cubic CsRbScTlCl6 (space group F-43m, no. 216) | GGA-PBEsol (remark: doubtful: the cell and its end members may not have kept one structure) | mixing energy relative to Cs2ScTlCl6 and Rb2ScTlCl6 in the Fm-3m structure: 0.081 meV atom⁻¹
alpha-CsCl, Cs-site Ba (Ba_{Cs}), 25% Ba doping | HSE (remark: doubtful: the moment doesn't fit the electron count, so bands are partly filled on this k-mesh) | calculated widest band gap in the vicinity of the Fermi level: 5.444 eV | calculated energy separation between the highest filled and lowest empty states: 0.000 eV | total spin moment ms of the cell: 0.778 μ_B | max. atomic spin moment ms: 0.261 μ_B; vs observed: undoped CsCl (Pm-3m): band gap 8.3 eV
Ti2Pt2SiGe (space group P-4m2) | r²SCAN (remark: doubtful) | orientationally averaged electronic relative permittivity εr,∞: 16.86 | mean long-wavelength refractive index: 4.106
monoclinic HfWO4 (space group P2_1, no. 4) | PET-OMAD-S (machine-learned potential) | mean atomic volume: 10.8 Å³/atom
trigonal InGaAlP3 (space group P3m1, no. 156), neutral P monovacancy (V_{P}) (next to 3 Al and 1 Ga), 36-atom supercell, referenced to the pure elements | PBE+D3 (remark: doubtful: it includes the strain energy of another functional's geometry) | defect formation energy: 4.34 eV
Al3PAs2 (space group I-4m2), (100) surface, 10.0 Å film | GGA-PBE | conduction band minimum below the vacuum level: 4.56 eV
trigonal Sn2GeSeTe2(11-20) slab (space group P3m1, no. 156), 6.5 Å thick layer | HSE06@PBE | conduction band minimum below the vacuum level: 4.00 eV
tetragonal Li3PS2Se2(100) slab (space group P-42_1m, no. 113), 12.3 Å thick layer | r²SCAN | conduction band minimum below the vacuum level: 3.96 eV
monoclinic AgCuO2(010) slab (space group C2/m, no. 12), 8.5 Å thick layer | LDA | vacuum work function: 4.96 eV
Al6GaBP8 (space group F-43m) | GGA-PBE | calculated band gap: 1.10 eV
trigonal TiPbS2Se2 (space group P3m1, no. 156), Pb-site Nb (Nb_{Pb}), substituted fraction x = 1/4 | LDA | density of states within about 0.4 eV of the Fermi energy: 0.444 states/eV per atom
tetragonal BaZrO3 (space group I4/mcm, no. 140) | GGA-PBEsol | formation energy: -3.43 eV atom⁻¹; vs observed: BaZrO3 (Pm-3m): formation enthalpy -1780 kJ/mol (298 K, Barin's thermochemical tables)
tetragonal In3P2Sb (space group I-4m2, no. 119), neutral P monovacancy (V_{P}), 30-atom supercell, referenced to the pure elements | PBE+D3 (remark: doubtful: it includes the strain energy of another functional's geometry) | defect formation energy: 1.99 eV
MoTe2, Te-site Se (Se_{Te}) in a sheet, substituted fraction x = 1/24 | GGA-PBE | conduction band minimum below the vacuum level: 3.66 eV
orthorhombic Pt3CoSi4 (space group Cmc2_1, no. 36) | GGA-PBEsol | formation energy: -0.73 eV atom⁻¹
TaVRu2 (space group P4/mmm), (110) surface, 4.1 Å film | rSCAN | vacuum work function: 4.62 eV